Ba2CaMoO6 (I4/m): calculated and measured properties

Lattice constant c. Calculations give 8.429 Å with DFT (r2SCAN), 8.335 Å with DFT-LDA, 8.501 Å with DFT (PBE) and 8.397 Å with DFT (PBEsol). Measurements give 8.388 Å (tetragonal tilted double perovskite (a0a0c-), 100 K, synchrotron X-ray powder diffraction).

Lattice constant a. Calculations give 5.811 Å with DFT-LDA, 5.867 Å with DFT (PBEsol), 5.917 Å with DFT (r2SCAN) and 5.952 Å with DFT (PBE). In the lab it is 5.901 Å (tetragonal tilted double perovskite (a0a0c-), 10 K, TOF neutron powder diffraction) and 5.906 Å (tetragonal tilted double perovskite (a0a0c-), 100 K, synchrotron X-ray powder diffraction).